| compound | space group | system | experimental value | theory | remark | result |
|---|---|---|---|---|---|---|
| TaNb3Al12 | P2/m | neutral Ta-on-Al antisite (site 3 of 6), 32-atom cell | - | DFT (r2SCAN) | - | mean outward displacement of first-shell atoms from the defect site 0.002 Å; maximum displacement of a host atom from its unrelaxed position 0.062 Å |
| Sr3CaZn2 | P4/mmm | neutral Ca vacancy, 24-atom cell, from the pure elements | - | BLYP | doubtful: it includes the strain energy of another functional's geometry | defect formation energy 1.20 eV |
| tetragonal SeSn | I4/m | (110) surface, 12.1 Å thick layer | bulk SeSn (Pnma): smallest direct gap 1.3 eV (bulk) | hybrid DFT (HSE06) | - | theoretical minimum direct band gap 1.855 eV |
| BiS2 | C2/m | Pb substituting for Bi (site 1 of 2), 1 in 12 | undoped BiS2 (C2/m): optical gap 1.1 eV (at an unstated temperature, by UV-Vis-NIR spectroscopy) | rVV10 | - | theoretical largest Eg near the Fermi energy 0.895 eV; theoretical gap between the highest occupied and lowest unoccupied levels 0.000 eV |
| rhombohedral NV2Zn | R-3m | (11-20) surface, 4.3 Å thick layer | - | SG4 | - | E_vac − EF 3.77 eV |
| cubic Co2GeMn | Fm-3m | ruthenium substitutional on manganese (Ru_Mn), 1 out of 8 | - | DFT (r2SCAN) | - | cell parameter a 5.712 Å; average distance from the dopant site to its 8 nearest neighbors 2.474 Å; ΔV_atom/V_atom 1.408 % |
| beta-MoSi2 | - | palladium substitutional on silicon (Pd_Si), 1 out of 18 | - | hybrid DFT (HSE06) | - | theoretical gap between the highest occupied and lowest unoccupied levels 0.000 eV |
| orthorhombic BaO5RuSr2 | Imm2 | - | - | DFT (PBEsol) | - | ΔHf -2.27 eV/atom |
| orthorhombic BiMnO3 | Pnma | (001) surface, 10.8 Å thick layer | - | DFT (PBEsol) | - | DOS near EF (about ±0.2 eV) 0.147 states/eV per atom; spin polarisation near the Fermi level 99.30 %; largest single-site spin moment (m_max) 3.288 μB |
| orthorhombic HfN3VZr | Imm2 | (010) surface, 8.9 Å thick layer | - | DFT (PBEsol) | - | specific surface energy 1.51 J/m2 |
| trigonal HgS2SeZn2 | P3m1 | - | - | DFT (LDA) | doubtful: it includes the strain energy of another functional's geometry | ΔHf -0.56 eV/atom |
| EuVO4 | - | (001) film, about 11 Å thick, with Se for the outermost O | - | DFT (r2SCAN) | doubtful: the cell isn't fully relaxed | E_vac − EF 4.94 eV |
| trigonal Co3FePd2 | P3m1 | (11-20) surface, 3.9 Å thick layer | - | DFT (r2SCAN) | - | DOS near EF (about ±0.2 eV) 0.712 states/eV per atom; largest single-site spin moment (m_max) 3.292 μB |
| trigonal Cd4Hg3MgS8 | P3m1 | neutral cadmium vacancy (V_Cd) (site 4 of 4), pure-element reservoirs, 48-atom supercell | - | DFT (PBEsol) | - | defect formation energy 4.00 eV |
| TaZnAl2 | P4/mmm | Mo substituting for Ta, 1 in 8 | - | OFR2 | - | DOS near EF (about ±0.4 eV) 0.453 states/eV per atom |
| Ti3Sn | I4/mmm | Mg substituting for Ti (site 1 of 2), 1 in 27 | - | DFT (r2SCAN) | - | DOS near EF (about ±0.4 eV) 1.030 states/eV per atom |
| orthorhombic CoIr3Ni2Y6Zn3 | Imm2 | - | - | DFT (r2SCAN) | - | mean interatomic distance between nickel and its 10 nearest neighbouring atoms 2.833 Å |
| triclinic HgS2Sn | P-1 | (010) surface, 10.4 Å thick layer | - | r2SCAN+SOC | - | DOS near EF (about ±0.2 eV) 0.381 states/eV per atom |
| tetragonal CHf3N4Zr2 | I4mm | phosphorus substitutional on carbon (P_C), 1 out of 5 | - | SOGGA11 | - | DOS near EF (about ±0.4 eV) 0.277 states/eV per atom |
| triclinic BiK3O4 | P-1 | neutral potassium vacancy (V_K) (site 1 of 3), 32 atoms/cell | - | r2SCAN+D3(BJ) | - | net spin magnetic moment per cell 1 μB; largest single-site spin moment (m_max) 0.567 μB |
| CrGaB2O6 | R-3 | - | - | DFT (r2SCAN) | - | cell parameter a 4.584 Å; unit cell dimension c 14.24 Å |
| tetragonal Al4Ba2GaSi3 | P-4m2 | neutral barium-on-gallium antisite (Ba_Ga), pure-element reservoirs, 40-atom supercell | - | AM05 | doubtful: it includes the strain energy of another functional's geometry | defect formation energy 3.03 eV |
| rhombohedral Cr7Mo | R-3m | vanadium substitutional on chromium (site 3 of 3), 1 out of 28 | - | r2SCAN+rVV10 | doubtful: it includes the strain energy of another functional's geometry | substitution energy -0.68 eV |
| rhombohedral Pd3S8 | R-3 | nitrogen substitutional on sulfur (N_S) (4-fold site), 1 out of 24 | - | DFT (r2SCAN) | - | DOS near EF (about ±0.4 eV) 0.405 states/eV per atom |